With LAK, we obtain for Ruddlesden-Popper Sr2TiO4 an average volume per atom of 14 Å3/atom. Experiment gives Sr2TiO4 (I4/mmm) a volume of 13.58 Å³/atom (diffraction). Calculations on HgZn3Te4 (P3m1) with PBEsol yield a compression modulus of 47 GPa. With SevenNet-0 (machine-learned potential), we obtain for ZrSiC2 (P3m1) a G_VRH of 60.02 GPa, an isotropic Young's modulus in the Voigt–Reuss–Hill (VRH) scheme of 162.3 GPa, an elastic constant C11 of 290.6 GPa, an elastic constant C12 of 143.0 GPa, an elastic constant C13 of 126.2 GPa and an elastic constant C33 of 273.6 GPa. With SevenNet-0 (machine-learned potential), we obtain for ZrTaSi4 (Pmma) (remark: without LO-TO splitting) a highest phonon wavenumber at q = 0 (without LO–TO splitting) of 420 cm⁻¹. With PBE+D3(BJ), we obtain for ordered In0.75Ga0.25Te0.25Se0.75 (Cm) (+1% [001] uniaxial strain) (remark: doubtful: the gap is so narrow that the bands may be inverted) a harmonic average of the effective mass of holes over crystal directions of 0.091 m0. With LDA, we obtain for PtCu (Cmmm) (remark: doubtful: it includes the strain energy of another functional's geometry) a ΔE_f of 0.0 eV per atom. Calculations on ordered Na2S0.5Se0.5 (Amm2) with r2SCAN+D3(BJ) yield an electron band mass of 0.24 m0. Calculations on TiGe2 (Cmcm) with PET-OMat-S (machine-learned potential) yield an average volume per atom of 16 Å3/atom. As measured, TiGe2 (Fddd) has a volume of 15.97 Å³/atom (diffraction). Calculations on BaSrTi2O6 (Cm) with r2SCAN yield a calculated band gap E_g of 2.5 eV. When Ba0.5Sr0.5TiO3 (alloy, Pm-3m) is measured, the optical gap is 3.96 eV (film). With LDA, we obtain for ordered NaLiS0.5Se0.5 (R3m) a wavenumber of the lowest-lying optical phonon at the Brillouin zone centre (negative if imaginary) of 87.15 cm⁻¹. Calculations on PtPdSi2 (Pmn21) (-1% biaxial strain in the (001) plane) with PET-OMat-S (machine-learned potential) yield an average volume per atom of 15 Å3/atom. Calculations on AgAlO2 (R-3m) with PBE yield a calculated band gap E_g of 1.0 eV. As measured, it has a band gap of 3.2 eV (3-layer polytype, powder, diffuse reflectance). Calculations on B20 RuSi (biaxially strained by -2.25% in the (001) plane, cell otherwise fixed) with HSE06 (remark: doubtful: the step to a band edge, which was taken from another method's bands, may not hold here) yield a calculated minimum vertical band gap of 0.849 eV. In the lab, unstrained RuSi (P213) shows a band gap of 0.31 eV (activated resistivity). Calculations on Cu6SnGa (Pmm2) with PET-MAD-S 1.6 (machine-learned potential) yield a compression modulus of 118 GPa. With rev-vdW-DF2, we obtain for WTiMo2Te8 (Cm) (+1.5% biaxial strain in the (100) plane) (remark: doubtful) an E_strain of 4.038 meV atom⁻¹. Calculations on LaAg (Pm-3m) (lattice fixed to that of ScAg) with PBEsol yield a ρ × λ (directional average) of 6.137 10⁻¹⁶ Ω m².